| Crystal | Space group | Case | Theory | Computed band gap [eV] | measured |
|---|---|---|---|---|---|
| BaCo2PAs | I4mm, #107 | - | GGA-PBEsol | 0.00 | - |
| Zr2Te3 | R-3, #148 | - | r2SCAN+SOC | 0.00 | - |
| BiAsSTe2 | - | two-dimensional crystal, using the BiSbSTe2 cell parameters | HSE06@PBE | 1.19 | - |
| Ag2Cu7Sn2In | P3m1, #156 | - | GGA-PBEsol | 0.00 | - |
| GeSb2Se2Te2 | - | two-dimensional crystal | HSE06 | 0.79 | - |
| Ca2OI2 | Cmmm, #65 | - | HSE06 | 2.80 | - |
| Mo4S5Se3 | Pm | Pm order with 25% unlike pairs | HSE06 | 1.16 | - |
| ordered In0.5Sc0.25Al0.25N | P3m1, #156 | - | r²SCAN | 1.21 | - |
| Cs4BiTaCl12 | R-3m, #166 | -1% biaxial strain parallel to (0001) | r2SCAN+D3(BJ)-ATM | 0.97 | - |
| alpha-trisilicon tetranitride | - | +1.6% [0001] uniaxial strain | PBE0@PBE | 7.02 | unstrained Si3N4 (P31c): optical gap 5.6 eV (powder, diffuse reflectance edge) |
| ordered Sr0.5Ba0.5TiO3 | P4/mmm, #123 | - | PBE0 | 4.05 | Sr0.5Ba0.5TiO3 (alloy, Pm-3m): optical gap 3.05 eV (film, spin-coated at 5500 rpm on Si, annealed at 850 C, Tauc plot from reflectance) |
| anatase-type stannic oxide | - | - | vdW-DF-C09 | 0.89 | SnO2 (phase not stated): band gap 3.5 eV (before swift heavy ion irradiation) |
| Cr3MnTe4 | P2/m | - | LDA | 0.00 | - |
| ordered Sn0.5Si0.25Ge0.25O2 | Pmmm, #47 | - | PBE0@PBE | 3.63 | - |
| SrLaScO4 | I4mm, #107 | - | GGA-PBE | 3.33 | - |
| ordered Cd0.25Zn0.75S0.25Se0.75 | R3m, #160 | - | HSE06@PBE | 2.17 | - |
| rutile germanium oxide | P42/mnm, #136 | - | HSE06@PBE | 2.96 | band gap 4.68 eV (rutile, 10 K, optical absorption) |
| InGaN2 | P3m1 | -2% uniaxial strain along [11-20] | PBE0@PBE | 1.90 | In0.5Ga0.5N (alloy, wurtzite, P63mc): band gap 1.75 eV (film, 295 K, optical absorption) |
| CsKO | F-43m, #216 | +1.6% (111) biaxial strain, out-of-plane dimension fixed | PBE0 | 3.74 | - |
| ordered AlP0.5As0.5 | Pmn21, #31 | - | GGA-PBE | 1.67 | - |
| H2CdO2 | P-3m1 | -1% uniaxial strain along [0001] | r2SCAN+D3(BJ)-ATM | 2.29 | H2CdO2 (P-3m1): band gap 4.45 eV (nanostructure, 40 nm, optical absorption) |
| RbZn2AsSe | I-4m2, #119 | - | GGA-PBE | 0.00 | - |
| ordered Sn0.1Si0.4Ge0.5 | R3m, #160 | -1% biaxial strain parallel to (0001) | GFN1-xTB (tight binding) | 0.00 | - |
| marcasite iron disulphide | - | - | GW (G0W0 from PBE) | 0.69 | - |